DFT results

compound & space group & case & observed & method & remark & highest phonon wavenumber at q = 0 (without LO–TO splitting) [cm⁻¹] \\
\hline
TaWCr$_{2}$ & Fm$\bar{3}$m, cubic & - & - & SOGGA & without LO-TO splitting & 293 \\
Zr2N2S & I4/mmm & - & - & SG4 & without LO-TO splitting & 625 \\
Al4CO4 & Cmc21 & +2.25% uniaxial strain along [001], other dimensions held & - & CHGNet 0.3.0 (machine-learned potential) & without LO-TO splitting & 785 \\
Cd$_{3}$Mg$_{3}$S$_{4}$Te$_{2}$ & P3m1, trigonal & - & - & DFT (PBEsol) & without LO-TO splitting & 386 \\
ZnS & P3m1, trigonal & - & ZnS (F-43m): highest zone-centre phonon = 278 cm⁻¹ (at 16 K, by Raman scattering) & r2SCAN meta-GGA & without LO-TO splitting & 342 \\
Na2CdCl2Br2 & I4/mmm & - & - & PBE0 & without LO-TO splitting & 253 \\
TaMo$_{6}$ & R$\bar{3}$m, rhombohedral & biaxial ε$_{∥}$ = -2%, (0001) plane & - & r2SCAN meta-GGA & without LO-TO splitting & 243 \\
RuNiAl$_{2}$ & Cmmm, orthorhombic & - & - & MACE-MPA-0 (machine-learned potential) & without LO-TO splitting & 402 \\
Fr$_{2}$Ga$_{2}$Bi$_{2}$O & C2/m, monoclinic & - & - & r2SCAN meta-GGA & without LO-TO splitting & 619 \\
Nb$_{3}$PtN & Pmmm, orthorhombic & - & - & DFT (PBEsol) & without LO-TO splitting & 647 \\
ScNbO$_{4}$ & Cmc2$_{1}$, orthorhombic & biaxial ε$_{∥}$ = +1.6%, (001) plane & - & HSEsol & without LO-TO splitting & 983 \\
RbLiHgF$_{6}$ & P312, trigonal & - & - & DFT-LDA & without LO-TO splitting & 459 \\
La$_{2}$Ge$_{2}$Se & R$\bar{3}$m, rhombohedral & - & - & HSE06 hybrid DFT & without LO-TO splitting & 179 \\
ordered In$_{0.25}$Al$_{0.75}$Se & P6$_{3}$mc, hexagonal & - & - & HSE06+D3(BJ) & without LO-TO splitting & 472 \\
Pd$_{2}$RhAl & P4/mmm, tetragonal & - & - & HISS & without LO-TO splitting & 255 \\
I2Br & C2 & +3% uniaxial strain along [010] & - & r2SCAN+D3(BJ) & without LO-TO splitting & 167 \\